Simulation summary

fluorite-type AuGa₂, (001)-plane biaxial strain: +3%, cell clamped out of plane
functional: PBEsol
mean density of states in a window of roughly ±0.2 eV centred on EF: 0.331 states/eV per atom
average vF: 10.98 10⁵ m/s
Drude plasma energy ħω_p averaged over directions: 7.488 eV
ħω_p,ab: 7.572 eV
c-axis Drude plasma frequency: 7.317 eV
direction-averaged ρλ: 10.29 10⁻¹⁶ Ω m²

hexagonal B₂Nb
functional: LDA+SOC
mean density of states in a window of roughly ±0.2 eV centred on EF: 0.342 states/eV per atom
average vF: 8.205 10⁵ m/s

CrB-type CaSi in Cmcm, at 8 GPa
functional: r2SCAN
mean density of states in a window of roughly ±0.2 eV centred on EF: 0.366 states/eV per atom
Drude plasma energy ħω_p averaged over directions: 2.871 eV
direction-averaged ρλ: 27.66 10⁻¹⁶ Ω m²

Mo-Co-Ag compound MoCo₂Ag in P4/mmm, no. 123
functional: PBEsol
mean density of states in a window of roughly ±0.2 eV centred on EF: 1.285 states/eV per atom
average vF: 2.294 10⁵ m/s
modulus of rigidity (Hill average): 80.90 GPa
VRH-averaged elastic modulus E: 218.0 GPa
C11: 328.4 GPa
C12: 167.1 GPa

Hf₂Ge (hafnium germanide) in I4/mcm, no. 140, (001)-plane biaxial strain: +1.2%
functional: r2SCAN
remark: doubtful: the k-mesh, or the interpolation on it, may be too coarse
mean density of states in a window of roughly ±0.2 eV centred on EF: 0.301 states/eV per atom

VNbN2 in P-6m2
functional: r2SCAN
mean density of states in a window of roughly ±0.2 eV centred on EF: 0.113 states/eV per atom

Ba-Al compound BaAl₄ in I4/mmm, no. 139
functional: PBEsol
mean density of states in a window of roughly ±0.2 eV centred on EF: 0.268 states/eV per atom
Drude plasma energy ħω_p averaged over directions: 3.846 eV
ħω_p,ab: 4.374 eV
c-axis Drude plasma frequency: 2.472 eV
direction-averaged ρλ: 25.13 10⁻¹⁶ Ω m²
(ρλ)_ab: 19.96 10⁻¹⁶ Ω m²

AlB2-type B₂Sc, at p = 3 GPa
functional: PBEsol
mean density of states in a window of roughly ±0.2 eV centred on EF: 0.304 states/eV per atom
average vF: 6.105 10⁵ m/s
Drude plasma energy ħω_p averaged over directions: 5.712 eV
ħω_p,ab: 5.847 eV
c-axis Drude plasma frequency: 5.431 eV
direction-averaged ρλ: 9.574 10⁻¹⁶ Ω m²

PdAgSn2 in P-3m1
functional: r2SCAN
mean density of states in a window of roughly ±0.2 eV centred on EF: 0.345 states/eV per atom
average vF: 10.18 10⁵ m/s
modulus of rigidity (Hill average): 22.32 GPa
VRH-averaged elastic modulus E: 61.56 GPa
C11: 103.7 GPa
C12: 84.53 GPa

Pt, [110]–[001] shear strain: +1.2%
functional: r2SCAN
mean density of states in a window of roughly ±0.2 eV centred on EF: 1.735 states/eV per atom
average vF: 4.293 10⁵ m/s
Drude plasma energy ħω_p averaged over directions: 8.841 eV
direction-averaged ρλ: 3.679 10⁻¹⁶ Ω m²
strain energy: 0.370 meV per atom
shear stress τ: 0.752 GPa
measured: unstrained Pt (Fm-3m): plasma energy = 5.15 eV (Drude fit by eye to infrared optical constants)

beta-brass (CuZn) in Pm-3m, -2% biaxial strain in the (111) plane
functional: LDA
mean density of states in a window of roughly ±0.2 eV centred on EF: 0.237 states/eV per atom
average vF: 13.14 10⁵ m/s

C15 HfZn2 in Fd-3m, +1.6% biaxial strain in the (001) plane
functional: revPBE
mean density of states in a window of roughly ±0.2 eV centred on EF: 1.146 states/eV per atom
strain energy: 5.067 meV per atom
mean in-plane stress (negative in compression): 2.911 GPa

Sc-Ni-Sn compound ScNi₂Sn in Fm3̄m, no. 225, fixed ScPd₂Sn cell
functional: PBEsol
mean density of states in a window of roughly ±0.2 eV centred on EF: 0.723 states/eV per atom
average vF: 3.678 10⁵ m/s
maximum local spin moment: 0.000 μ_B

Ti-Ta-W-Al compound TiTaWAl₅ in P4/mmm, no. 123
functional: LDA
mean density of states in a window of roughly ±0.2 eV centred on EF: 0.552 states/eV per atom

Li in Im3̄m, no. 229
functional: rev-vdW-DF2
mean density of states in a window of roughly ±0.2 eV centred on EF: 0.481 states/eV per atom
average vF: 8.373 10⁵ m/s
Drude plasma energy ħω_p averaged over directions: 6.693 eV
direction-averaged ρλ: 9.483 10⁻¹⁶ Ω m²
measured: plasma energy = 6.4 eV (Drude fit to optical data)

C15 Al₂Y
functional: r2SCAN
mean density of states in a window of roughly ±0.2 eV centred on EF: 0.532 states/eV per atom
Drude plasma energy ħω_p averaged over directions: 3.702 eV
direction-averaged ρλ: 17.69 10⁻¹⁶ Ω m²